Computed values

formula	symmetry	theory	average volume per atom [Å³/atom]	measured
RbCu<sub>2</sub>VS<sub>4</sub>	Ama2, #40	PBEsol	22.1	volume 22.71 Å³/atom (293 K, diffraction)
MnP-type iridium monosilicide	-	AM05	13.9	volume 13.99 Å³/atom (diffraction)
Sc<sub>2</sub>Co	I4/mcm, #140	vdW-DF2	19.3	volume 19.04 Å³/atom (diffraction)
monoclinic KClO3	P21/m	MACE-MPA-0 (a learned potential that was trained on PBE), at its own relaxed structure and not DFT's	19.1	volume 17.05 Å³/atom (diffraction)
Zn<sub>3</sub>In<sub>2</sub>S<sub>6</sub>	P3m1, #156	HSE06+D3	20.9	volume 22.29 Å³/atom (diffraction)
PbHfO3	Pbam	LDA	13.5	volume 14.10 Å³/atom (100 K, diffraction)
Cs<sub>2</sub>MgSn<sub>3</sub>Se<sub>8</sub>	P2<sub>1</sub>2<sub>1</sub>2<sub>1</sub>, #19	r2SCANh	35.1	volume 33.29 Å³/atom (293 K, diffraction)
iron aluminate	Fd-3m, #227	RPBE	10.1	volume 9.69 Å³/atom (diffraction)